Computed values

According to HSE06+D3(BJ), ZrPtSe4 (No. 12) has a computed width of the largest electronic gap close to EF of 0.701 eV and a computed ε(lowest unoccupied) − ε(highest occupied) of 0.701 eV.
According to r2SCAN, Cu(Hf) in OII-hafnia (dopant: Cu, 12.5%) has a unit-cell parameter a of 5.589 Å, a cell length b of 3.257 Å, a unit-cell edge length c of 6.522 Å, a ⟨d⟩ from the doped site to its 9 NNs of 2.340 Å and an atomic volume change ΔΩ/Ω0 of -0.130 %.
At the PBEsol level, a neutral F vacancy in CuSbF6 (Fm-3m) (32-atom cell, from the pure elements) shows a ΔEf of 2.56 eV.
According to HSE12s, Ti5Si4 (No. 92) has a density of electronic states g(E) within roughly 0.4 eV on either side of the Fermi level of 0.461 states/eV per atom.
According to MGGAC, AgAlO2 (Pna21) has a computed width of the largest electronic gap close to EF of 1.363 eV and a computed ε(lowest unoccupied) − ε(highest occupied) of 1.363 eV. Measurements on it find a band gap of 2.95 eV (powder).
At the r2SCAN+SOC level, the (110) surface of chalcopyrite zinc tin nitride (6.7 Å thick layer) shows an EA of 4.75 eV.
At the AM05 level, CsFe2Sb2 (No. 139) (remark: doubtful: the cells may differ in a second way, such as a distortion that only some of them made, so their differences needn't come from the stated change) shows a density of electronic states g(E) within roughly 0.4 eV on either side of the Fermi level of 0.620 states/eV per atom, a spin polarization ratio near the Fermi energy of 14.29 % and a maximum local spin moment of 1.939 μ_B.
According to MACE-MPA-0 (machine-learned potential), Ba2Ga3Ge (No. 191) has an elastic tensor component C44 of 24.28 GPa, an ω_max(Γ) of the simulation cell of 193.4 cm^-1, a ΔH_mix relative to BaGa2 (P6/mmm) and BaGe2 (P6/mmm) of -45.33 meV per atom, a VRH Poisson's ratio of 0.202, a polycrystalline longitudinal elastic wave velocity vl of 3.583 km s⁻¹ and a vt (polycrystal) of 2.190 km s⁻¹.
According to PET-OMat-S (machine-learned potential), a neutral N interstitial in ZrCoGa2 (Cmcm) (32-atom cell, from the pure elements) has a ΔEf of 0.02 eV.
According to HSE06, In substituting for Sc in scheelite-type ScVO4 (I41/a) (1 in 4) has a ΔE_sub of 5.63 eV.
According to BEEF-vdW, Sr(La) (next to 2 S, 1 Sn and 3 Te) in ordered La3SnTe1.5S0.5 (No. 2) (substitution level 1/18) has a density of electronic states g(E) within roughly 0.4 eV on either side of the Fermi level of 0.501 states/eV per atom.
According to mBEEF, neutral v(Zn) in RbLiZnSe2 (No. 119) (periodic cell with 25 atoms) has a total spin magnetic moment of the cell of 2 μ_B and a maximum local spin moment of 0.166 μ_B.
According to r2SCAN, the (110) surface of Ti2CrRh (No. 123) (4.2 Å thick layer) has a computed band gap of 0.00 eV.
At the PBEsol level, Bi(Si) (next to 5 Ir and 4 Ta) in TaIrSi (No. 11) (substitution level 1/12) shows a density of electronic states g(E) within roughly 0.4 eV on either side of the Fermi level of 0.405 states/eV per atom.
According to HISS, the (001) surface of KInGe2O6 (No. 15) (10.9 Å thick layer) has an ionization potential (IP) of 7.69 eV.
According to PET-MAD-S 1.6 (machine-learned potential), a neutral Sc-on-Pt antisite (site 2 of 2) in ScPt2Zn (I-4m2) (36-atom cell, from the pure elements) has a ΔEf of 0.36 eV.
At the r2SCAN level, the (110) surface of Y5Ir4Ni (No. 123) (7.1 Å thick layer) shows a computed band gap of 0.00 eV.
According to LDA, the (10-10) surface of Mg3NiIn3Ge2 (No. 189) (18.8 Å thick layer) has a workfunction of 4.17 eV.
At the SevenNet-0 (machine-learned potential) level, neutral v(O) (site 1 of 2) in RuAgBi2O6 (No. 146) (30 atoms per supercell, pure elements as reference) shows a ΔEf of 2.31 eV.
At the r2SCAN level, the (110) surface of Ca3Ag2Zn (No. 123) (10.2 Å thick layer) shows a surface energy σ of 0.67 J m-2.
At the rMS-RPBEl level, a film, in (100) orientation, of Ag5Al3 (approximately 9 Å in thickness, {103}-oriented in the parent tetragonal frame, copper in place of the outermost silver) shows a density of electronic states g(E) within roughly 0.2 eV on either side of the Fermi level of 0.321 states/eV per atom.
According to PBEsol, Ga(Sn) in RbSn2Cl5 (No. 140) (dopant: Ga, 25%) has a total spin magnetic moment of the cell of 1 μ_B and a maximum local spin moment of 0.376 μ_B.
According to r2SCAN, the (100) surface of RbNaO (P4/nmm) (8.1 Å film) has an ionization potential (IP) of 1.95 eV.
At the HSE06 level, Sn substituting for As in Cs2Al2As2O9 (P-1) (1 in 8) shows a computed width of the largest electronic gap close to EF of 2.878 eV, a computed ε(lowest unoccupied) − ε(highest occupied) of 2.638 eV, a total spin magnetic moment of the cell of 1 μ_B and a maximum local spin moment of 0.862 μ_B.